Computed values

DFT (LDA) gives NiPb3P4 [I-42m] (-2% biaxial strain in the (100) plane) a volume of 23.1 Å³/atom. DFT-PBE predicts that Pb6S3Se2Te [P4/mmm] has a volume of 29.5 Å³/atom. DFT (LDA) predicts that ordered CuTe0.5Se0.5 [P3m1] has a volume of 20.3 Å³/atom. DFT-PBEsol gives ordered KTa0.5Nb0.5O3 [R3m] (at 4 GPa) a volume of 12.4 Å³/atom. DFT-PBE gives ordered In0.5Ga0.5P0.5As0.5 [Pmm2] (-1.5% biaxial strain in the (001) plane) a volume of 24.6 Å³/atom. rVV10 gives AlBP2 [P-6m2] a volume of 21.4 Å³/atom. EAM (force field) gives hcp copper a volume of 11.8 Å³/atom. In the lab, Cu (Fm-3m) shows a volume of 11.79 Å³/atom (293 K, diffraction). EAM (force field) predicts that W2Al [P4_2/mnm] (-0.5% biaxial strain in the (110) plane) has a volume of 16.4 Å³/atom.